First-principles data

According to HSE06, lithium manganese(III) oxide in No. 59 has an E_f of -2.05 eV/atom. Experiment gives it a formation enthalpy of -839.4 kJ/mol (powder, 300 K).

According to r2SCAN+rVV10, silver cyanate in No. 11 has an E_f of -0.29 eV/atom. Experiment gives it a formation enthalpy of -22.8 kcal/mol, or -0.247 eV/atom (cyanate, 298 K).

At the r²SCAN level, Sr14Sn3As12 in No. 146 shows an E_f of -1.22 eV/atom.

According to r2SCAN+rVV10, UCCl in No. 12 has an E_f of -1.21 eV/atom.

At the r²SCAN level, NaGdO2 in No. 141 shows an E_f of -2.95 eV/atom.

At the r2SCAN+rVV10 level, GeBrF in No. 62 shows an E_f of -1.36 eV/atom.

According to r²SCAN, NiSi3P4 in No. 121 has an E_f of -0.29 eV/atom.

At the r²SCAN level, HfTiN2 in R-3m shows an E_f of -1.91 eV/atom.

At the r²SCAN level, LiMgCuAl in No. 216 shows an E_f of -0.20 eV/atom.

At the r²SCAN level, ErNiGe in No. 62 shows an E_f of -0.86 eV/atom.

According to r²SCAN, Ge2Se3 in No. 166 has an E_f of -0.18 eV/atom.

According to r2SCAN+U, CuCrSbO6 in No. 102 has an E_f of -1.48 eV/atom.